DFT results

hexagonal BaSi4O9 [P-6c2], Ni replacing Si (Ni_Si) (6-fold site), 1 in every 8 substituted by PBE0 => calculated occupied-unoccupied gap 3.895 eV
(001)-oriented cubic CoPTe surface [P213], 5.8 Å thick film by DFT (r2SCAN) => average nearest-neighbor distance 2.274 angstrom, separation of the film's two opposite outermost atomic planes 4.467 angstrom, minimum interatomic distance 2.128 angstrom
hexagonal Pt2Si3 [P63/mmc], W replacing Si (W_Si) (4-fold site), 1 in every 18 substituted by rMS-RPBEl (remark: doubtful: it includes the strain energy of another functional's geometry) => substitution energy 2.58 eV
ZrPdAs2, (100)-oriented film, thickness: approx. 8 Å, indexing: ordered cell, substitution: Zn for outermost Pd by WC (remark: doubtful) => workfunction 4.39 eV
orthorhombic TcSrO3 [Imma] by r2SCAN+D3(BJ) => near-Fermi-level density of states (DOS, window half-width ≈ 0.4 eV) 0.637 states/eV per atom
triclinic Pt2Te2Se3S5 [P1] by optB88-vdW (remark: doubtful: the gap is so narrow that the bands may be inverted) => hole conductivity effective mass (directional harmonic mean) 0.697 mₑ
(110)-oriented monoclinic In3Se4 surface [C2/m], 7.6 Å thick film by PET-OMat-S (machine-learned potential) => surface formation energy 0.15 J/m^2
(100)-oriented tetragonal GaCd2AgSe4 surface [I-42m], 15.0 Å thick film by HISS => calculated min. direct gap 2.067 eV [experiment: bulk GaCd2AgSe4 (Pmn21): band gap 1.7 eV (293 K, optical absorption edge)]
Cs2SnCl4Br2 [I4/mmm] by DD-PBE0 => calculated largest gap near E_F 5.141 eV, calculated occupied-unoccupied gap 5.141 eV
tetragonal MnCoCaGe2 [I-4m2] by DFT (r2SCAN) => cell length a 4.064 angstrom, cell parameter along the c axis 10.49 angstrom
VW [P4/nmm], (100) surface, 9.2 Å film by DFT (PBEsol) => surface formation energy 3.74 J/m^2
hexagonal MoWO4 [P-6m2], neutral Mo monovacancy (V_Mo), biaxial ε_∥ = +2% on (0001), 24 atoms/cell by DFT (r2SCAN) (remark: doubtful) => total spin magnetic moment of the cell 0.131 Bohr magnetons, maximum spin magnetic moment on a single atom 0.039 Bohr magnetons
(110)-oriented tetragonal InZnHf2 surface [P4/mmm], 4.3 Å thick film by DFT (PBEsol) => workfunction 3.78 eV
trigonal Bi2Ca2Se5 [P-3m1] by SCAN0 => calculated largest gap near E_F 2.221 eV, calculated occupied-unoccupied gap 2.221 eV
Cd8SeS3Te4 [Pm] by MACE-MPA-0 (machine-learned potential) => Voigt–Reuss–Hill shear modulus 13.23 GPa, Young's modulus (Voigt–Reuss–Hill average) 35.64 GPa, maximum zone-centre vibrational frequency of the computational cell 252.0 cm^-1, ΔH_mix relative to Cd2SeTe (R3m) and Cd2STe (R3m) -0.647 meV/atom, ν (Hill average) 0.347, polycrystalline P-wave velocity 3.312 km/s
rock salt cadmium selenide, Hf replacing Cd (Hf_Cd), 12.5% Hf-doped by hybrid DFT (HSE06) => calculated largest gap near E_F 0.444 eV, calculated occupied-unoccupied gap 0.000 eV [experiment: CdSe (phase not stated): band gap 1.7 eV (n-type electrode)]